- rutile-type VF2, +0.5% (001) biaxial strain: DFT (PBEsol) largest on-site spin moment 2.688 μB, E_strain 0.097 meV atom⁻¹, direction-averaged in-plane stress σip (positive for tension) 0.723 GPa
- monoclinic Ti2FeS2Se2 (C2/m, no. 12), 20 GPa: DFT (PBEsol) volume 13.7 Å3/atom
- orthorhombic Ga2Co2Fe (Pmma, no. 51): DFT (PBE) formation energy per atom -0.13 eV per atom
- SOD-MgO: HSE06@PBE computed minimum direct band gap 4.447 eV; vs lab value: MgO (rock salt, Fm-3m): band gap 7.7 eV
- tetragonal TaYO4 (P-4m2, no. 115), 3 GPa: GW (G0W0@PBE) computed band gap 3.63 eV; vs lab value: TaYO4 (P2/c): optical gap 5.1 eV (at an unstated temperature, from absorption and luminescence, on a powder)
- C15 Ni2Hf: DFT (PBEsol) density of states within about 0.2 eV of the Fermi energy 0.639 states/eV per atom
- cubic AlB3Sb4 (P-43m, no. 215), +2.25% shear deformation between [001] and [110]: B3PW91 computed band gap 0.86 eV
- Ca2BiCl (P3m1), on the lattice of Ca2SbCl: DFT (PBEsol) (remark: without LO-TO splitting) top zone-centre optical mode 243 cm⁻¹
- monoclinic KH2PO3Se (Cm, no. 8): SevenNet-l3i5+D3(BJ) (machine-learned potential) K0 24 GPa
- cubic TiO2 (Fd-3m, no. 227), -2.4% (001) biaxial strain: GFN1-xTB (tight binding) computed band gap 3.15 eV; vs lab value: unstrained TiO2 (anatase, I41/amd): band gap 3.18 eV
- rhombohedral IrMo (R-3m, no. 166): DFT (PBEsol) volume 14.6 Å3/atom; vs lab value: IrMo (Pmma): volume 14.64 Å³/atom (diffraction)
- monoclinic ZrHfN2O (Cm, no. 8), +3% (010) biaxial strain: DFT (LDA) hole effective mass (harmonic mean over directions) 1.029 m_0
- Sr2MnFeO6 (P4/mmm): DFT (PBE) (remark: doubtful: it includes the strain energy of another functional's geometry) formation energy per atom -2.32 eV per atom
- ZrTi6N7 (C2/m): DFT (r2SCAN) lattice parameter a 13.27 angstrom, lattice constant b 3.034 angstrom, unit-cell edge length c 7.449 angstrom, ρ 5.693 g/cm3, average nearest-neighbour interatomic distance 2.103 angstrom, interaxial angle β in the conventional cell 112.1 degrees
- hexagonal Sr3BAsO3 (P63/mmc, no. 194), same cell size and shape as Ba3BAsO3: DFT (PBE) me* 0.22 m_0
- dyscrasite (Ag3Sb) (Pmm2, no. 25), +2% (100) biaxial strain: DFT (PBE) computed band gap 0.00 eV; vs lab value: unstrained Ag3Sb (phase not stated): band gap 0 eV (metallic, no gap)
- MgCaAl4O8 (F-43m): DFT (PBEsol) volume 10.2 Å3/atom
- tetragonal PdPtNb6 (P4/mmm, no. 123): DFT (PBEsol) volume 16.8 Å3/atom
- orthorhombic Zn3Cd2MgO6 (C222, no. 21), +4.5% shear deformation between [100] and [010]: HSE06@PBE computed minimum direct band gap 1.987 eV
- monoclinic Gd2Si2O7 (C2/m, no. 12): PBE+U formation energy per atom -3.63 eV per atom
- monoclinic TaScSr2O6 (C2/c, no. 15), +0.5% (001) biaxial strain: DFT (PBEsol) maximum distance from Sc to its first-shell neighbors 2.097 angstrom, strain along the (001) plane normal -0.448 %
- tetragonal SnHfPb2O6 (P4/mmm, no. 123): DFT (LDA) (remark: doubtful) hole effective mass (harmonic mean over directions) 0.473 m_0
- orthorhombic ordered W0.25Mo0.75Te2 (Pmm2, no. 25), -1% strain applied along the [001] axis: rev-vdW-DF2 (remark: doubtful) me* 0.48 m_0
- hexagonal MoSSe (P-6m2, no. 187), -0.8% (0001) biaxial strain: MACE-MPA-0+D3(BJ) (machine-learned potential) volume 18.7 Å3/atom
- MoS2, sheet, on the lattice of MoSe2: DFT (LDA) frequency of the lowest Γ-point optical mode (negative values denote imaginary frequencies) 276.5 cm⁻¹
- orthorhombic Cr2Sc5C7 (Cmmm, no. 65): DFT (PBE) lattice parameter a 7.562 angstrom, lattice constant b 13.62 angstrom, unit-cell edge length c 3.199 angstrom
- trigonal Bi2SbS3 (P-3m1, no. 164): PET-OMat-S (machine-learned potential) elastic modulus C11 102.1 GPa, elastic modulus C12 84.79 GPa, elastic modulus C13 46.85 GPa, elastic modulus C33 54.35 GPa, elastic modulus C44 24.43 GPa
- monoclinic Ag3KSe2 (C2/m, no. 12), -1.5% (010) biaxial strain: DFT (PBE) volume 24.4 Å3/atom; vs lab value: unstrained Ag3KSe2 (C2/m): volume 23.98 Å³/atom (diffraction)
- SnGeN2 (I-42d): DFT (PBE) computed band gap 0.00 eV
- hexagonal TaFeS4 (P-6m2, no. 187), (0001) in-plane biaxial strain of +4.5%, no out-of-plane cell relaxation: rev-vdW-DF2 density of states within about 0.2 eV of the Fermi energy 0.725 states/eV per atom, spin polarisation of the electronic states near the Fermi level -21.64 %, largest on-site spin moment 1.702 μB, E_strain 43.57 meV atom⁻¹, direction-averaged in-plane stress σip (positive for tension) 7.925 GPa
- SnVSe4, 2D sheet, +1.6% in-plane biaxial strain: DFT (r2SCAN) density of states within about 0.2 eV of the Fermi energy 0.359 states/eV per atom
- hexagonal MoWS2Se2 (P-6m2, no. 187), +0.75% strain applied along the [1-100] axis: PBE+D3(BJ) (remark: doubtful) static dielectric constant 13.3